| Crystal | Symmetry | Case | Theory | Volume [Å³/atom] | observed |
|---|---|---|---|---|---|
| Al3N2P | P3m1, #156 | - | SevenNet-l3i5 (machine-learned potential) | 13.2 | - |
| AcOH | R-3m, #166 | - | MACE-MPA-0 (machine-learned potential) | 18.2 | - |
| Cd4Hg2S4TeSe | P1, #1 | - | MACE-MPA-0 (machine-learned potential) | 28.7 | - |
| NaBa4B3N6 | Im-3m, #229 | - | LDA | 16.8 | volume = 17.72 Å³/atom (diffraction) |
| Cd2SnSe3S | Cm | - | r²SCAN | 29.2 | - |
| Y2LuAlO6 | R-3 | -1% biaxial strain in the (10-10) plane | GGA-PBEsol | 11.8 | - |
| Ga4As2BiP | I-4 | +0.8% biaxial strain in the (110) plane | PET-OMat-S (machine-learned potential) | 25.5 | - |
| Rb2YGaBr6 | R-3, #148 | - | HSE06 | 38.2 | - |
| Na2GeTeO6 | R-3, #148 | - | MACE-MPA-0 (machine-learned potential) | 11.0 | Na2GeTeO6 (P-31c): volume = 11.96 Å³/atom (diffraction) |
| Sr2As | I4/mmm | - | PET-OMat-S (machine-learned potential) | 33.6 | - |
| InSiTe3 | P-31m, #162 | uniaxially strained by -0.8% along [1-100] | HSE06+D3 | 31.3 | - |
| LaAgSeS | P3m1, #156 | - | SevenNet-0 (machine-learned potential) | 27.7 | - |
| NaCl-type MgSe | - | - | rVV10 | 21.2 | - |
| SrScCuTe3 | Cmcm | - | PET-OMAD-S (machine-learned potential) | 26.7 | - |
| Cu3C | R-3c, #167 | - | r²SCAN+rVV10 | 11.0 | - |
| Pt3Au6Zn2Hg | Cmm2 | - | HSE06 | 16.6 | - |